Calculated properties

We ran PET-OMAD-S (machine-learned potential) on Ba2Ga2O5 [C2/m] and found that its shear modulus (Hill average) is 47.30 GPa, its Young's modulus (Hill average) is 121.9 GPa, its Poisson's ratio (Hill average) is 0.289, its longitudinal speed of sound in a polycrystal is 5.107 km/s, its transverse speed of sound in a polycrystal is 2.783 km/s and its elastic Debye temperature is 375.3 K.
We ran PET-OMat-S (machine-learned potential) on NiCo3GeSi3 [R3] and found that its volume is 11.4 Å³ per atom.
We ran DFT (PBEsol) on GaAl3P2As2 [Amm2] (remark: without LO-TO splitting) and found that its highest zone-center phonon frequency is 418 cm⁻¹.
When K2FBr [R-3m] is calculated with DFT (PBEsol) (remark: without LO-TO splitting), the highest zone-center phonon frequency is 174 cm⁻¹.
We ran DFT (PBEsol) on CoBiTe [Pmn2_1] and found that its density of states within about 0.2 eV of the Fermi level is 0.455 states/eV per atom, its shear modulus (Hill average) is 56.80 GPa, its Young's modulus (Hill average) is 143.0 GPa, its Poisson's ratio (Hill average) is 0.259, its longitudinal speed of sound in a polycrystal is 4.146 km/s and its transverse speed of sound in a polycrystal is 2.366 km/s.
We ran DFT (r2SCAN) on Rb3KH4 [Cmmm] (remark: doubtful) and found that its hole mass (harmonic mean over directions) is 1.038 m_e.
When Al4AsSb3 [P3m1] (+3% [0001] uniaxial strain) is calculated with DFT (r2SCAN), the lattice constant a is 4.249 Å, the lattice constant c is 14.51 Å, the density is 4.011 g/cm³, the mean distance to the nearest neighbour is 2.609 Å, the shortest distance from As to its first shell of neighbours is 2.519 Å and the longest distance from As to its first shell of neighbours is 2.574 Å.
When Ga2AlN3 [I-4m2] (-1.6% [110] uniaxial strain) is calculated with WC, the calculated smallest direct gap is 2.419 eV. In the lab, Ga2AlN3 (alloy, P63mc) shows a band gap of 4.09 eV (film, photoluminescence peak).
We ran DFT (r2SCAN) on In2O3 (diindium trioxide) [C2/m] (cell parameters taken from Y2O3) (remark: doubtful) and found that its mean electronic relative permittivity is 5.592 and its long-wavelength refractive index (mean over directions) is 2.365. Experimentally, unstrained In2O3 (Ia-3) has an electronic permittivity of 4.5 and a refractive index of 2.0778 (at 643.8 nm, minimum-deviation prism).
We ran DFT (r2SCAN) on Y2In2GaN5 [R-3m] and found that its density is 7.127 g/cm³, its mean distance to the nearest neighbour is 2.323 Å, its lattice constant a is 3.342 Å, its lattice constant c is 39.54 Å and its mean distance from the Y site to its 6 nearest neighbours is 2.373 Å.
When CuCd2AlSe4 [I-42m] is calculated with DFT (LDA), the calculated band gap is 0.39 eV.
When MgTaZn2 [Fm-3m] is calculated with MACE-MPA-0 (machine-learned potential), the bulk modulus is 90 GPa.
When Na4ZnAs2 [R-3m] (-1.6% biaxial strain in the (0001) plane) is calculated with PET-MAD-S 1.6 (machine-learned potential), the volume is 25.7 Å³ per atom.
When Mg2HgZn2S5 [R3m] is calculated with DFT (PBEsol), the mean electron effective mass is 0.17 electron masses.
When Ta3RuVN5 [P3m1] is calculated with MACE-MPA-0 (machine-learned potential), the volume is 10.4 Å³ per atom.
We ran SevenNet-l3i5 (machine-learned potential) on BaMgOS [P6_3mc] and found that its lowest optical phonon at the zone centre (negative if imaginary) is 49.07 cm⁻¹.